Computed values

Within HSE06@PBE, CaB2SnO6 (R-3) is found to have a theoretical direct band gap of 5.803 eV.

W (Im-3m) was studied in PBEsol, where its DOS within ~0.2 eV of E$_F$ equals 0.462 states/eV per atom, its ⟨v$_F$⟩ equals 8.222 10⁵ m/s and its total energy with respect to the face-centered cubic phase equals -495.6 meV per atom.

altaite (PbTe) (+1% axial strain in the [001] direction) was studied in PBE, where its volume per atom equals 35.8 Å³/atom. In the lab, unstrained PbTe (Fm-3m) shows a volume of 33.60 Å³/atom (diffraction).

HfTaSi$_4$ (No. 22) was studied in PBE (remark: doubtful: it includes the strain energy of another functional's geometry), where its enthalpy of formation equals -0.47 eV atom⁻¹.